DFT results

MgCd2Te3 (P3m1), -1% biaxial strain in the (0001) plane
functional: PBEsol
calculated energy band gap: 1.05 eV

Ga2AlP3 (#21), (010) plane strained biaxially by +3%
functional: PBE
calculated energy band gap: 1.27 eV

Hf3PtSi4 (#6)
functional: r2SCAN
calculated energy band gap: 0.00 eV

CdH2O2, two-dimensional crystal
functional: HSE06
calculated energy band gap: 3.79 eV

ZrWMo2S8 (Pmm2)
functional: GFN1-xTB (tight binding)
remark: doubtful: it relaxed to a cell whose proportions differ from the given one's by over 8%
calculated energy band gap: 0.00 eV

Na4AgCl5 (#71), ε_[010] = -1.5%, uniaxial
functional: HSE06@PBE
calculated energy band gap: 4.12 eV

Cs2RbBiF6 (#225), with the lattice vectors of Cs2RbYF6
functional: HSE06@PBE
calculated energy band gap: 6.14 eV

Hf2ZrTiO8 (Cm)
functional: rSCAN
calculated energy band gap: 3.39 eV

tetragonal strontium titanate, (001) plane strained biaxially by +0.75%
functional: PBEsol
calculated energy band gap: 1.86 eV
observed: unstrained SrTiO3 (I4/mcm): band gap = 3.2 eV (single crystal, 4.2 K, spectroscopic ellipsometry)

CoO (R-3m), on the lattice of MnO
functional: PBE
remark: doubtful: the gap is so narrow that the bands may be crossed or inverted
calculated energy band gap: 0.11 eV

strontium disilicide (SrSi2) (#164)
functional: WC
calculated energy band gap: 0.00 eV
observed: SrSi2 (P4332): band gap = 0.04 eV (polycrystal, electrical transport)

berlinite aluminum phosphate (#152), shear strain of +1.2% between the [1-100] and [11-20] directions
functional: PBE
calculated energy band gap: 5.61 eV
observed: unstrained AlPO4 (phase not stated): optical gap = 8.1 eV

NaLiBa2Bi2 (#189)
functional: HSE06@PBE
calculated energy band gap: 1.00 eV

CdHg3Zn2Se6 (#156)
functional: HSE06
calculated energy band gap: 0.60 eV

1T-chromium diselenide
functional: LDA (VWN)
calculated energy band gap: 0.00 eV
observed: CrSe2 (1H (trigonal prismatic) monolayer, P63/mmc): band gap = 0.75 eV (monolayer, film, nanostructure, scanning tunneling spectroscopy)

4H-silicon carbide (#186)
functional: HSE06@PBE
calculated energy band gap: 3.19 eV
observed: band gap = 3.26 eV (4H, 300 K)

BiSbSe3 (#5)
functional: HSE06
calculated energy band gap: 0.86 eV

cesium tin(IV) iodide (Cs2SnI6) (#225), ε_[111] = +1%, uniaxial
functional: HSE06@PBE
calculated energy band gap: 0.98 eV

Ge2SbBiS5 (#156)
functional: LDA (VWN)
calculated energy band gap: 0.45 eV

SnGeSSe, two-dimensional crystal
functional: SCAN
calculated energy band gap: 1.06 eV

zinc-blende gallium arsenide (#216), ε_[111] = -4.5%, uniaxial
functional: HSE06@PBE
remark: doubtful: the step to a band edge, which was taken from another method's bands, may not hold here
calculated energy band gap: 0.42 eV
observed: unstrained GaAs (sphalerite, F-43m): band gap = 1.42 eV (298 K)

Fe5Pt2Ni3 (#10), under 8 GPa pressure
functional: PBEsol
calculated energy band gap: 0.00 eV

MgCdZn2O4 (#156)
functional: r2SCAN0
calculated energy band gap: 3.02 eV

magnesium fluoride (MgF2) (#205), under 5 GPa pressure
functional: GW (G0W0 from PBEsol)
calculated energy band gap: 11.57 eV
observed: MgF2 (P42/mnm) at ambient pressure: band gap = 12.2 eV